Calculated properties

When AuInS2 (P3m1) is calculated with PBE, the density of states N(E) averaged over approximately E_F ± 0.2 eV is 0.183 states/eV per atom and the mean Fermi velocity ⟨v_F⟩ is 3.902 10⁵ m/s.
We ran PBEsol on iron monoselenide (No. 194) (+0.75% uniaxial deformation along [1-100]) and found that its density of states N(E) averaged over approximately E_F ± 0.2 eV is 1.050 states/eV per atom, its mean Fermi velocity ⟨v_F⟩ is 2.713 10⁵ m/s, its spin polarization near the Fermi level is -36.76 %, its largest on-site spin moment is 1.763 Bohr magnetons, its strain energy per atom is 0.285 meV per atom and its axial stress under uniaxial loading (tensile positive) is 0.788 GPa.
When TaHf2NbGe4 (No. 47) (biaxially strained by +1.2% in the (001) plane) is calculated with PBE+D3(BJ), the density of states N(E) averaged over approximately E_F ± 0.2 eV is 0.486 states/eV per atom, the strain energy per atom is 2.535 meV per atom and the average in-plane normal stress (+ tensile, − compressive) is 2.098 GPa.
When Heusler MnFe2Al (Fm-3m) is calculated with PBEsol (remark: not the ground state; doubtful), the density of states N(E) averaged over approximately E_F ± 0.2 eV is 0.438 states/eV per atom and the spin polarization near the Fermi level is 82.29 %.
When Ti6InAlC2 (No. 123) is calculated with PBEsol, the density of states N(E) averaged over approximately E_F ± 0.2 eV is 0.615 states/eV per atom, the Voigt–Reuss–Hill shear modulus is 105.4 GPa, the VRH Young's modulus is 259.7 GPa, the elastic stiffness coefficient c11 is 333.8 GPa, the elastic stiffness coefficient c12 is 76.75 GPa and the elastic stiffness coefficient c13 is 73.52 GPa.
We ran PBEsol on GaBNAs (R3m) (at 2 GPa) and found that its density of states N(E) averaged over approximately E_F ± 0.2 eV is 0.137 states/eV per atom.
We ran PBE on ZrTaVSi6 (No. 3) (-0.75% uniaxial deformation along [010]) and found that its density of states N(E) averaged over approximately E_F ± 0.2 eV is 0.272 states/eV per atom, its strain energy per atom is 1.072 meV per atom and its axial stress under uniaxial loading (tensile positive) is -2.986 GPa.
We ran AM05 on LiPbSn (No. 194) (remark: doubtful) and found that its density of states N(E) averaged over approximately E_F ± 0.2 eV is 0.462 states/eV per atom.
When InGaPSb (R3m) is calculated with PBEsol, the density of states N(E) averaged over approximately E_F ± 0.2 eV is 0.157 states/eV per atom and the mean Fermi velocity ⟨v_F⟩ is 3.681 10⁵ m/s.
When Ti2Ta2Si3Ge (No. 25) is calculated with r2SCAN, the density of states N(E) averaged over approximately E_F ± 0.2 eV is 0.459 states/eV per atom.
We ran PBEsol on MgIn3 (Pm-3m) and found that its density of states N(E) averaged over approximately E_F ± 0.2 eV is 0.390 states/eV per atom, its mean Fermi velocity ⟨v_F⟩ is 12.79 10⁵ m/s, its Voigt–Reuss–Hill shear modulus is 9.56 GPa, its VRH Young's modulus is 26.81 GPa, its elastic stiffness coefficient c11 is 55.70 GPa and its elastic stiffness coefficient c12 is 41.02 GPa.
When tantalum trialuminide (No. 139) is calculated with optB88-vdW, the density of states N(E) averaged over approximately E_F ± 0.2 eV is 0.403 states/eV per atom.
When tellurium (No. 221) is calculated with MS2, the density of states N(E) averaged over approximately E_F ± 0.2 eV is 0.558 states/eV per atom.
We ran r2SCAN on MgAgInSn (No. 216) (in the MgAgHgSn lattice) and found that its density of states N(E) averaged over approximately E_F ± 0.2 eV is 0.332 states/eV per atom and its mean Fermi velocity ⟨v_F⟩ is 9.218 10⁵ m/s.
When Zn4SSe3 (No. 25) (under 6 GPa) is calculated with r2SCAN (remark: doubtful: the average over energy may be far from the value at the Fermi level itself, and can even change the other way), the density of states N(E) averaged over approximately E_F ± 0.2 eV is 0.122 states/eV per atom.
We ran LDA on white tin (elemental tin) and found that its density of states N(E) averaged over approximately E_F ± 0.2 eV is 0.458 states/eV per atom, its mean Fermi velocity ⟨v_F⟩ is 13.16 10⁵ m/s, its Drude ħω_p (rms average over x, y and z) is 9.294 eV, its Drude ħω_p (ab-plane component) is 9.605 eV, its ħω_p,c is 8.639 eV and its mean ρ_0 × λ over crystal directions is 8.125 10⁻¹⁶ Ω m².
When unstrained CrVO4 (CrVO4 type, Cmcm) is measured, the ordered moment is 2.1 μB (for Cr, neutron diffraction). We ran PBEsol on chromium(III) vanadate (No. 65) (-3% uniaxial deformation along [001]) and found that its density of states N(E) averaged over approximately E_F ± 0.2 eV is 0.407 states/eV per atom, its spin polarization near the Fermi level is 85.72 % and its largest on-site spin moment is 2.165 Bohr magnetons.
When Sn2InN (No. 194) (in the Ti2InN lattice) is calculated with LAK, the density of states N(E) averaged over approximately E_F ± 0.2 eV is 0.254 states/eV per atom.
When Zr2In3Al3 (No. 115) is calculated with PBE, the density of states N(E) averaged over approximately E_F ± 0.2 eV is 0.523 states/eV per atom.
When HfTi2Fe (No. 123) is calculated with WC, the density of states N(E) averaged over approximately E_F ± 0.2 eV is 1.044 states/eV per atom and the mean Fermi velocity ⟨v_F⟩ is 3.036 10⁵ m/s.
We ran PBEsol on ZrTa3Si4 (No. 25) (under 1.5 GPa) and found that its density of states N(E) averaged over approximately E_F ± 0.2 eV is 0.445 states/eV per atom.
When ZrPtSi2 (Pmn21) is calculated with SCAN, the density of states N(E) averaged over approximately E_F ± 0.2 eV is 0.249 states/eV per atom.
Measurements on NbN (Fm-3m) find a shear modulus of 165 GPa (Voigt average of elastic constants measured by neutron scattering), a Young's modulus of 360 GPa (cubic, 298 K), a C11 of 608 GPa (295 K, neutron scattering), a C12 of 134 GPa (295 K, neutron scattering) and a C44 of 117 GPa (295 K, neutron scattering). When cubic niobium(III) nitride is calculated with PBEsol, the density of states N(E) averaged over approximately E_F ± 0.2 eV is 0.477 states/eV per atom, the Voigt–Reuss–Hill shear modulus is 138.7 GPa, the VRH Young's modulus is 365.9 GPa, the elastic stiffness coefficient c11 is 722.2 GPa, the elastic stiffness coefficient c12 is 144.6 GPa and the elastic stiffness coefficient c44 is 80.73 GPa.
When Sc2PCl (No. 69) (under 6 GPa) is calculated with LDA (VWN), the density of states N(E) averaged over approximately E_F ± 0.2 eV is 0.640 states/eV per atom.
We ran rSCAN on PbSi5 (No. 156) and found that its density of states N(E) averaged over approximately E_F ± 0.2 eV is 0.121 states/eV per atom.
We ran PBEsol on Pb2SnHgTe4 (No. 123) (biaxially strained by +4.5% in the (110) plane) and found that its density of states N(E) averaged over approximately E_F ± 0.2 eV is 0.341 states/eV per atom, its strain energy per atom is 36.92 meV per atom and its average in-plane normal stress (+ tensile, − compressive) is 3.494 GPa.
We ran PBE+U on La2RuAlO6 (No. 123) and found that its density of states N(E) averaged over approximately E_F ± 0.2 eV is 0.357 states/eV per atom.
When CoNi3Si4 (No. 146) is calculated with LDA, the density of states N(E) averaged over approximately E_F ± 0.2 eV is 0.265 states/eV per atom.
We ran r2SCAN on GaAlNAs (No. 25) (+0.75% uniaxial deformation along [100]) (remark: doubtful) and found that its density of states N(E) averaged over approximately E_F ± 0.2 eV is 0.075 states/eV per atom.
We ran r2SCAN on rutile-type ruthenia and found that its density of states N(E) averaged over approximately E_F ± 0.2 eV is 0.492 states/eV per atom.
We ran LAK on RhCo (No. 166) (biaxially strained by +3.6% in the (11-20) plane) and found that its density of states N(E) averaged over approximately E_F ± 0.2 eV is 0.828 states/eV per atom, its mean Fermi velocity ⟨v_F⟩ is 4.668 10⁵ m/s, its spin polarization near the Fermi level is -56.66 % and its largest on-site spin moment is 2.214 Bohr magnetons.
When NbW5 (No. 65) (under 3 GPa) is calculated with LDA, the density of states N(E) averaged over approximately E_F ± 0.2 eV is 0.424 states/eV per atom.